First-principles data

We ran PET-OMAD-S (machine-learned potential) on Mg3PAs (space group Cmme) and found that its V/N is 22.3 Å3/atom. When the neutral point defect V_In in InGa2AlO6 (indium gallium aluminum oxide) (space group R3) (40-atom cell, from the pure elements) is calculated with DFT-PBEsol, the E_form is 8.02 eV. We ran DFT-PBE on the point defect In_Ge (site 2 of 6) in Ge3Si (space group P3m1) (1 in 24) and found that its lattice parameter a is 4.029 Å, its unit-cell parameter c is 13.25 Å, its mean distance between the dopant and its 4 nearest neighbours is 2.557 Å and its volume change per atom is 1.517 %. Measurements on BiSbO4 (C2/c) find a volume of 12.86 Å³/atom (293 K, diffraction). We ran SevenNet-0 (machine-learned potential) on monoclinic BiSbO4 (space group C2/c) and found that its V/N is 14.0 Å3/atom. We ran DFT (LDA) on the neutral point defect H_i in 1T-ferrous iodide (27-atom cell) and found that its density of states N(E) averaged over approximately E_F ± 0.4 eV is 1.042 states/eV per atom, its spin polarization near E_F is -96.99 %, its net spin magnetisation per cell is 35 μ_B and its highest spin magnetic moment among all atomic sites is 3.425 μ_B. In the lab, CaS (Fm-3m) shows a smallest direct gap of 5.3 eV. When NaCl-type calcium sulphide is calculated with DFT (r2SCAN), the calculated minimum vertical band gap is 3.588 eV. When a (11-20) slab of intermetallic AgCuZn3 (space group P3m1) (8.5 Å film) is calculated with DFT-PBE, the surface energy γ is 0.81 J m-2. When TiCrN2 (titanium chromium nitride) (space group P4/mmm) is calculated with MACE-MPA-0 (machine-learned potential), the elastic stiffness coefficient c44 is 67.50 GPa. We ran DFT (r2SCAN) on the point defect P_Si (site 1 of 10) in GeSi5 (space group Cm) (1 in 30) (remark: doubtful) and found that its substitutional energy is 0.20 eV. We ran DFT-PBEsol on the (110) surface of TiWTe8 (space group P422) (9.1 Å film) and found that its mean nearest-neighbour distance is 2.784 Å, its z_max − z_min of the slab's atomic positions is 8.304 Å and its minimum interatomic distance is 2.751 Å. We ran DFT-PBEsol on a (0 1 0) slab of CrNb2CN2 (space group Imm2) (6.5 Å film) and found that its calculated band gap E_g is 0.00 eV. We ran DFT-PBE on a (1 1 0) slab of B2 PdCu (8.5 Å film) and found that its WF is 5.04 eV. We ran DFT-PBEsol on a (1 1 0) slab of beta-elemental tin (4.1 Å film) and found that its mean nearest-neighbour distance is 2.941 Å, its z_max − z_min of the slab's atomic positions is 1.944 Å and its minimum interatomic distance is 2.941 Å. When TaWO4 (space group Cmmm) is calculated with DFT (LDA) (remark: doubtful: it includes the strain energy of another functional's geometry), the ΔH_f is -2.61 eV/atom. When a freestanding sheet of InSbSeTe2 (space group R3m) (2 layers) is calculated with PBE+D3(BJ), the WF is 4.32 eV. We ran LAK on a neutral Na-on-Pd antisite in NaPd3O4 (space group Pm-3n) (32-atom cell) (remark: doubtful) and found that its density of states N(E) averaged over approximately E_F ± 0.4 eV is 0.483 states/eV per atom.